First-principles data

Formula & Symmetry & Case & Theory & Remark & Formation energy [eV/atom] & experimental value \\
\hline
ordered InAl$_{0.5}$Ga$_{0.5}$O$_{3}$ & R3 & - & rSCAN & doubtful: it includes the strain energy of another functional's geometry & -2.23 & - \\
ordered Hf$_{0.25}$Zr$_{0.5}$Ti$_{0.25}$O$_{2}$ & Pm & - & GGA-PBE & doubtful: it includes the strain energy of another functional's geometry & -3.25 & - \\
Ti$_{6}$BGa$_{2}$ & P$\bar{6}$2m & - & r2SCAN meta-GGA & - & -0.50 & - \\
Sn$_{2}$GeSi$_{21}$ & Cm & - & PW91 & doubtful: it includes the strain energy of another functional's geometry & 0.08 & - \\
K$_{2}$NaNb$_{3}$O$_{9}$ & P3m1 & - & MACE-MPA-0 (machine-learned potential) & - & -2.59 & - \\
Sn4As3 & R-3m & - & GGA-PBEsol & - & -0.10 & - \\
ordered Si$_{0.25}$Ge$_{0.75}$ & Cmcm & - & rSCAN & doubtful: it includes the strain energy of another functional's geometry & 0.01 & - \\
SnSTe & P3m1 & - & DFT-LDA & doubtful: it includes the strain energy of another functional's geometry & -0.24 & - \\
ordered Sn$_{0.5}$Ge$_{0.5}$STe$_{0.25}$Se$_{0.75}$ & - & isolated sheet & rev-vdW-DF2 & doubtful: it includes the strain energy of another functional's geometry & -0.18 & - \\
Hf$_{2}$ZrSnSi$_{4}$O$_{16}$ & P$\bar{4}$m2 & - & SevenNet-0 (machine-learned potential) & - & -2.92 & - \\
ordered Zn$_{0.5}$Hg$_{0.5}$B$_{2}$CSi & Pm & - & AM05 & doubtful: it includes the strain energy of another functional's geometry & 0.43 & - \\
Ta2S5 & Pmmn & - & PW91 & doubtful: it includes the strain energy of another functional's geometry & -0.75 & - \\
rutile VO2 & P42/mnm & - & GGA-PBE & - & -2.37 & formation enthalpy -713 kJ/mol (tetragonal) \\
indium monoselenide & Pnnm & - & optB86b-vdW & doubtful: it includes the strain energy of another functional's geometry & -0.47 & InSe (phase not stated): formation enthalpy -120 kJ/mol, or -0.622 eV/atom \\
FeCoB & Fmmm & - & GGA-PBE & doubtful: it includes the strain energy of another functional's geometry & -0.28 & - \\
Ge$_{2}$BiSbTe$_{5}$ & Cm & - & LAK & doubtful: it includes the strain energy of another functional's geometry & 0.02 & - \\
Hf$_{3}$SnS$_{6}$Se$_{2}$ & - & isolated sheet & SCAN & doubtful: it includes the strain energy of another functional's geometry & -1.33 & - \\
silica & Cc & - & MACE-MPA-0 (machine-learned potential) & - & -2.98 & formation enthalpy -907.4 kJ/mol (298.15 K, assessed thermochemical data) \\
1T-vanadium ditelluride & - & - & DFT-LDA & doubtful: it includes the strain energy of another functional's geometry & -0.30 & - \\
In$_{6}$Ga$_{2}$BAl$_{3}$Sb$_{12}$ & P1 & - & MACE-MPA-0 (machine-learned potential) & - & -0.04 & - \\
spinel zinc indate & - & - & MACE-MPA-0 (machine-learned potential) & - & -1.67 & - \\
ordered Sb$_{2}$S$_{1.5}$Se$_{1.5}$ & - & isolated sheet & r2SCAN+rVV10 & doubtful: it includes the strain energy of another functional's geometry & -0.25 & - \\
Ga5AsSb4 & R3m & - & GGA-PBEsol & - & -0.14 & - \\
C49 TiSi2 & Cmcm & - & GGA-PBEsol & - & -0.67 & TiSi2 (Fddd): formation enthalpy -42.9 kcal/mol (298 K) \\
Ge3Sn3N8 & P-6 & - & PET-MAD-S 1.6 (machine-learned potential) & - & 0.05 & - \\
Al$_{8}$C$_{3}$Si$_{2}$Ge & Cm & - & PET-MAD-S 1.6 (machine-learned potential) & - & 0.10 & - \\
ordered Sc$_{0.5}$Al$_{0.5}$N & Pmmn & - & revPBE & doubtful: it includes the strain energy of another functional's geometry & -1.28 & - \\
K$_{2}$MgH$_{2}$F$_{2}$ & I4/mmm & - & SevenNet-l3i5 (machine-learned potential) & - & -1.71 & - \\
CuPt-ordered InGaP2 & R3m & - & LAK & doubtful: it includes the strain energy of another functional's geometry & -0.47 & - \\
BaSrRuSnO6 & I-4 & - & RPBE & doubtful: it includes the strain energy of another functional's geometry & -1.74 & - \\
CsRbSnCl$_{6}$ & F$\bar{4}$3m & - & TPSS & doubtful: it includes the strain energy of another functional's geometry & -1.57 & - \\
antimony telluride & R$\bar{3}$m & - & PBEsol+D3(BJ) & doubtful: it includes the strain energy of another functional's geometry & -0.10 & formation enthalpy -56.5 kJ/mol (rhombohedral, 298 K) \\